DFT results

HSE06 run on α-quartz silicon(IV) oxide in P3221, #154, Cu interstitial defect (Cu_i), charge +2, spin 1/2, about C1 symmetry, nucleus: Cu with 4 O at 1.89 to 2.26 Å, part of the defect and with the most spin (remark: not checked against measurements) finished: ⁶³Cu quadrupole coupling constant CQ = -81.9 MHz, ηQ = 0.55
r2SCAN run on a-InGaZnO (In:Ga:Zn = 1:1:4), Zn atom (neighbours O at 1.92, 1.95, 1.99 and 2.12 Å; nearest metal Ga at 2.87 Å; 2.28 Å from the defect) at an O vacancy holding one H (charge 0; as H on metal; the missing O was bonded to 4 Zn; nearest metals Zn at 1.5 Å, Zn at 2.3 Å, Zn at 2.9 Å, Zn at 3.1 Å and Zn at 3.2 Å) (remark: a learned potential made the glass; it may ionize in a larger cell; this form is never the stable one in HSE06) finished: site-projected s spin magnetisation (PAW sphere) = 0.003 electrons, np↑ − np↓ within the atomic PAW sphere = 0.004 electrons, d component of the site-projected spin magnetisation (PAW sphere) = 0.007 electrons
RPBE ΔSCF on r2SCAN+rVV10 geometries run on clean RuAl(110) surface, surface Ru atom (bonded to 6 Al and 4 Ru, and to N and Si of the adsorbate; 0.2 Å above the adsorbate-free surface's top heavy atom; one of 2 alike) beside intact adsorbed SiH2(NMe2)2, coverage 1.00 × 10¹⁴ cm⁻² (remark: its lab check passed, but had no case like this; its calibration, in a metal, may not carry over; at best metastable, as a reacted form is lower) finished: Fermi-referenced Ru 3d5/2 XPS binding energy calibrated to a single measured peak = 279.03 eV
ωB97X-D3(BJ) run on the reactant complex of the gas-phase insertion PtCl2(CO)2 + SiF2 → Pt(SiClF2)Cl(CO)2, singlet finished: Pt-Cl bond length (bond that breaks during the reaction) = 2.31 Å, bond order (Mayer) of the Pt–Cl bond broken on going from reactants to products = 0.66, d(Pt–Si) for the bond formed by the reaction = 3.66 Å, Mayer bond order of the Pt–Si bond formed in the reaction = 0.03, d(Si–Cl) for the bond formed by the reaction = 2.69 Å, Mayer bond order of the Si–Cl bond formed in the reaction = 0.32
RPBE run on β1-PdZn finished: a = 2.9376 Å, unit-cell edge length c = 3.4502 Å [measured: a = 2.899, c = 3.346 Å (diffraction)]
a collision-limit estimate on r2SCAN-D4//PBE0-D3(BJ) run on gas-phase reaction PH2Ph → PH2 + Ph (remark: not checked against measurements; a structure keeps a stray imaginary mode) finished: upper limit of log10 k∞ (k∞ in s⁻¹) at 200 °C = -16.7, upper limit of log10 k∞ (k∞ in s⁻¹) at 300 °C = -10.7, upper limit of log10 k∞ (k∞ in s⁻¹) at 400 °C = -6.4
r2SCAN run on Ti solute at the Σ7(321)[-111] STGB of fcc Cu, optimal segregation site, A = 0.96 nm² per solute atom finished: minimum Ti-Cu distance from the solute = 2.52 Å, Bader charge of the titanium solute = 1.43 e, atomic magnetic moment of the Ti solute, Hirshfeld partitioning = 0.00 μB, V_Vor(Ti solute) = 13.9 Å^3
r2SCAN-D4//ωB97X-D3(BJ) run on the gas-phase dissociative electron attachment e⁻ + Ta(NtBu)H2 → Ta(NtBu)H⁻ + H (remark: not checked against measurements) finished: thermochemical onset at 0 K = 2.33 eV
r2SCAN run on a-InGaZnO (In:Ga:Zn = 1:1:2), Ga atom (bonded to 4 O; 2.60 Å from the defect) at interstitial H (charge -1; as a hydroxyl; nearest metals Zn at 2.6 Å, Zn at 2.6 Å, Ga at 2.6 Å, Ga at 2.6 Å and In at 2.9 Å) (remark: such values missed their lab check; a learned potential made the glass; metals trap two of the electrons, and in HSE06 such forms are almost never as stable as charge +1; includes a lasting rearrangement of the glass) finished: gallium-71 quadrupolar coupling C_Q = 19.8 MHz, asymmetry parameter η of the electric field gradient tensor = 0.52
transition-state theory on rev-vdW-DF2//r2SCAN+rVV10 run on clean TiN(100) surface, reaction MoCl5 → MoCl4* + Cl* at a full inhibitor layer of acetylacetone (enol) (bound by Hacac → C5H7O2* + ½ H2; 3.4 per nm²), 1.78 nm² supercell, gas pressure 10 Pa (remark: not checked against measurements; each molecule is taken to wait as the bound ion; the adsorbed precursor is ionized, so this holds only at about one per cell; with estimated vibrations) finished: Arrhenius parameter Ea for the rate constant from the adsorbed state at 400 °C = 1.47 eV, base-10 logarithm of the unimolecular rate constant from the adsorbed state in s⁻¹ at 400 °C = -0.2, log10 of the one-way (forward) rate per site in s⁻¹ at 400 °C, with no reverse reaction = -0.4
ωB97M-V/SMD//B3LYP-D4 run on the aqueous cleavage of the Si-C bond of SiF3-CH3 (a cluster model of a low-k organosilicate) by acid hydrolysis with H3O⁺, 2 further explicit waters, etchant at 1 mol/L, associative path (remark: this method missed its lab check; probably too high, as the hydronium must stay beside the bond) finished: Δ‡G at 25 °C (greatest increase from the reactants or any preceding local minimum) = 186.5 kJ mol⁻¹, log10 of the Eyring rate constant per bond (s⁻¹) at 25 °C and 1 M etchant = -19.9, log10 of the bimolecular Eyring rate constant per bond (L mol⁻¹ s⁻¹, 25 °C, dilute limit) = -19.9
r2SCAN+rVV10//rev-vdW-DF2 run on SiHSiH/Rh(111) (remark: the same calculation in rev-vdW-DF2 missed its lab check; some starts fell apart, so it may be short-lived; the slab's lower magnetic state isn't used) finished: formation energy relative to SiH4(g) and H2(g) = -3.51 eV
r2SCAN+rVV10 run on amorphous Si3N4 with 4.3 NH2 and 4.3 NH per nm², reaction [C4H10N]H* + HfCp(NMe2)3 → [C4H10N]Hf(C5H5)(NMe2)2* + HNMe2 (HfCp(NMe2)3 = (cyclopentadienyl)tris(dimethylamido)hafnium) at a full inhibitor layer of butylamine (bound by BuNH2 → C4H11N*; 1.7 per nm²), 1.16 nm² cell (remark: not checked against measurements; a product has no bond to the surface, and might desorb; its edge-sharing tetrahedra may be unusually reactive; one patch of a glass that a learned potential made; other bonds change too; the slab has a lower form) finished: E(adsorbed products) − E(separated reactants) = -0.72 eV, net reaction energy with reactants and products at infinite separation = -0.30 eV
r2SCAN run on ruthenium monosilicide (RuSi) in Pm-3m, #221, free-standing [110] NW (diameter 0.55 nm), Ru4Si4 per period, 8 atoms in total finished: bond deficit of the ideal cut normalised to the bulk bond count (r_cut = 3.03 Å) = 46 %, undercoordinated atom fraction (as cut, before relaxation) = 100 %
r2SCAN run on vacant O site near the boundary between non-crystalline HfO2 and non-crystalline Al2O3, 0.1 Å into the amorphous Al2O3 from interface 1, total charge +1, reaction: H in the O vacancy → the vacancy + H on a nearby anion (remark: one path at one site in one model; not checked against measurements) finished: barrier for the forward reaction = 2.44 eV, reverse reaction barrier = 0.19 eV, total-energy change from initial to final state = 2.26 eV
r2SCAN+rVV10 run on Si(100)-(2×1), with one H on each dimer atom, band of the Si-Si stretch of Si bonded to three C and Si (mixed with the motion of the slab's own bonds; one mode per cell) at the reacting site after the step Si-H* + SiMe3Cl → Si-SiMe3* + HCl, 1.2 nm² cell (remark: the product may have lower forms) finished: average length of the bonds undergoing the stretching vibration = 2.365 Å, longitudinal Cartesian force constant between the bonded atoms = 8.0 eV/Å²
r2SCAN+rVV10 run on organosilicate glass (SiCOH) with two methyl groups to three Si (modelled as Si27C18O45H54), one N2 molecule, at one cell's bottleneck, centred 1.83 Å from the nearest atom of the undisturbed glass, closest contact N to H 2.52 Å, at the transition state (remark: the glass is a bond-switching model; one of the path's saddles is unconfirmed, so the barrier may be too low; the top is approximate, as no saddle converged) finished: QTAIM charge of the molecule = -0.02 e, molecular bond length d = 1.112 Å, largest single-atom displacement of the glass network = 0.97 Å, energy cost of deforming the glass = 0.27 eV
ωB97M-V without VV10//ωB97X-D3(BJ) run on gaseous MoO2Cl2(OH2), name: aquadichlorodioxomolybdenum finished: dipole moment μ = 4.18 D
ωB97X-D3(BJ) run on gaseous AlI⁺, doublet, cation of: aluminium monoiodide finished: r(Al-I) = 2.377 Å
r2SCAN run on elemental ruthenium (Ru) in P63/mmc, #194, Cd_Ru at the (0001) I2 stacking fault finished: Bader charge on Cd at the site closest to the fault plane = 0.26 e, nearest-neighbor distance of Cd on the site nearest the fault plane = 2.758 Å, QTAIM charge of Cd at a site remote from the fault = 0.26 e, distance between Cd and its closest neighboring atom, far from the fault = 2.719 Å, V_rel (far from the fault) = 5.0 Å^3
r2SCAN run on an extra La atom in amorphous Al2SiO5, charge +3, mean over cells (remark: a learned potential made the glass) finished: La Bader charge, initial configuration of migration = 2.25 e, initial-state total magnetic moment for migration = 0 μB, minimum La–neighbour separation at the beginning of the migration path = 2.37 Å, lattice strain energy of the amorphous network before the migration jump = 3.79 eV
a collision-limit estimate on ωB97M-V//PBE0-D3(BJ) run on gas-phase reaction WF5(hmds) → WF5 + hmds, hmds: bis(trimethylsilyl)amido (remark: not checked against measurements; unsure, as CCSD(T) disagrees) finished: upper limit of log10 k∞ (k∞ in s⁻¹) at 200 °C = -15.0, upper limit of log10 k∞ (k∞ in s⁻¹) at 300 °C = -8.5, upper limit of log10 k∞ (k∞ in s⁻¹) at 400 °C = -4.0
B2GP-PLYP-D3(BJ)//ωB97X-D3(BJ) run on gas-phase dissociative ionization e⁻ + Mo(O)Et → MoEt⁺ (rearranged) + O + 2 e⁻ (remark: not checked against measurements) finished: thermochemical onset at 0 K = 12.87 eV
r2SCAN run on monoclinic HfO2, space group P21/c, doped with aluminum (12.5% of cation sites) and containing 3.12% compensating oxygen vacancies, epitaxial constraint: polar phase (111), biaxial strain 0%, orientation of lowest energy for this phase, 1 SQS, Hf28Al4O62 (remark: not checked against measurements) finished: direction-averaged clamped-strain static permittivity = 21.8, static relative permittivity perpendicular to the film, strain fixed, long axis ~55° and twofold axis ~55° from the normal, normal in its acute angle = 18.0, ⟨ε∞⟩ = 4.32, lowest principal static κ at fixed strain = 15.2, second-largest principal static permittivity at constant strain = 19.9, maximum principal value of the clamped static dielectric tensor (constant strain) = 30.3
ωB97X-D3(BJ) run on gaseous WF5(OiPr)⁺, doublet, cation of: pentafluoro(isopropoxo)tungsten (remark: the ion is at best metastable) finished: distance from the W centre to the nearest ligand F atom = 1.795 Å, max. central atom-ligand distance d(W-F) = 1.836 Å, r(W-O) = 2.034 Å, F-W-F bond angle (min.) = 89 degrees, θ_max(F–W–F) = 172 degrees, minimum F-W-O angle = 83 degrees
r2SCAN-D4//ωB97X-D3(BJ) run on gas-phase dissociation tmeda → CH3NCH2CH2N(CH3)2 + CH3, parent molecule: tetramethylethylenediamine (remark: not checked against measurements) finished: bond dissociation energy at 0 K = 2.85 eV
harmonic transition-state theory on optB88-vdW//rev-vdW-DF2 run on CH3CH(CH3)OH* → CH3CH(CH3)O* + H* on W(110) (remark: the same calculation in rev-vdW-DF2 missed its lab check on barriers) finished: log10 kf(200 °C) in s⁻¹ = 10.7, log10 kf(300 °C) in s⁻¹ = 11.1, log10 kf(400 °C) in s⁻¹ = 11.3, log10(k_rev/s⁻¹) at 300 °C, per site at unit coverages = -2.5, log10 of the reactive sticking coefficient at 300 °C = 0.0
scalar-relativistic r2SCAN run on isolated neutral Pd–Ag atom pair, minimum-energy electronic state among those found finished: relative energy E_rel of the second-lowest vs. the lowest electronic configuration found at 2.2 Å = 0.46 eV, relative energy E_rel of the second-lowest vs. the lowest electronic configuration found at 2.4 Å = 0.50 eV
r2SCAN molecular dynamics run on fluorinated monoclinic HfO2(-111) surface with 18.3 F atoms per nm², one impact of a neutral 25 eV Ar atom, incident along the normal, aimed at a point 0.1 Å from the highest Hf atom, on a line that passes 0.54 Å from F 1.8 Å above the top and 0.10 Å from Hf at the top, slab at 0 K, depths below the host's highest atom, negative above it (remark: one trajectory, not a mean) finished: increase in potential energy at t = 204.3 fs = 9.32 eV
ωB97M-V//ωB97X-D3(BJ) run on gas-phase dissociation PMe3⁺ → PMe2 + CH3⁺ (remark: not checked against measurements) finished: dissociation energy at 0 K = 5.10 eV
LAK ΔSCF on r2SCAN geometries run on a-InGaZnO (In:Ga:Zn = 2:3:1), In atom (with a share of the trapped electrons; neighbours O at 2.13, 2.19, 2.21 and 2.34 Å; nearest metal Ga at 2.72 Å; 2.93 Å from the defect) at interstitial H (charge -1; as a hydroxyl; nearest metals Zn at 2.4 Å, In at 2.5 Å, In at 2.5 Å, In at 2.6 Å and In at 2.9 Å) (remark: not checked against measurements; a learned potential made the glass; metals trap two of the electrons, and in HSE06 such forms are almost never as stable as charge +1; includes a lasting rearrangement of the glass; without the cell's charged background, about 0.2 eV higher per unit of positive charge) finished: In 3d core-level binding energy shift relative to the In average in the defect-free film = -0.36 eV
r2SCAN run on a-InGaZnO (In:Ga:Zn = 1:2:1), Zn atom (bonded to 4 O; 2.39 Å from the defect) at an O vacancy holding one H (charge +1; as H on metal; the missing O was bonded to 3 Ga; nearest metals Ga at 1.9 Å, Ga at 2.3 Å, Ga at 2.3 Å, Zn at 2.5 Å and Ga at 3.4 Å) (remark: not checked against measurements; a learned potential made the glass; without the cell's charged background, about 0.2 eV higher per unit of positive charge; with the core hole its sign may differ) finished: initial-state contribution to the Zn 1s binding energy shift from the average over Zn atoms in the defect-free film = 0.16 eV, Zn 1s binding energy shift in the initial-state approximation, relative to the same atom without the defect = 0.24 eV